How well do first-principles methods describe CsCl-type ScPt?

### Debye temperature
| source | value | notes |
|---|---|---|
| optB88-vdW | 252.7 K | calculated |
| SevenNet-0 (machine-learned potential) | 113 K | calculated |
| r²SCAN | 256.8 K | calculated |
| RPBE | 247.2 K | calculated |
| rev-vdW-DF2 | 255.6 K | calculated |
| DFT-LDA | 255.1 K | calculated |
| GGA-PBEsol | 255.3 K | calculated |
| GGA-PBE | 249.7 K | calculated |
| PET-OMAD-S (machine-learned potential) | 244 K | calculated |
| expt. | 227 K | CsCl type, calorimetric, extrapolated to 0 K |

### Volume
| source | value | notes |
|---|---|---|
| r²SCAN | 17.72 Å³/atom | calculated |
| DFT-LDA | 16.83 Å³/atom | calculated |
| GGA-PBEsol | 17.32 Å³/atom | calculated |
| HSEsol | 17.31 Å³/atom | calculated |
| RPBE | 18.45 Å³/atom | calculated |
| PBE+rVV10L | 17.84 Å³/atom | calculated |
| SevenNet-l3i5 (machine-learned potential) | 18.07 Å³/atom | calculated |
| PBE0 | 17.75 Å³/atom | calculated |
| vdW-DF-cx | 17.38 Å³/atom | calculated |
| PBE+D3 | 17.32 Å³/atom | calculated |
| the RPA on the volume (on r2SCAN's orbitals) | 17.66 Å³/atom | calculated |
| BEEF-vdW | 18.21 Å³/atom | calculated |
| HSE | 17.65 Å³/atom | calculated |
| GGA-PBE | 18.02 Å³/atom | calculated |
| expt. | 17.45 Å³/atom | diffraction |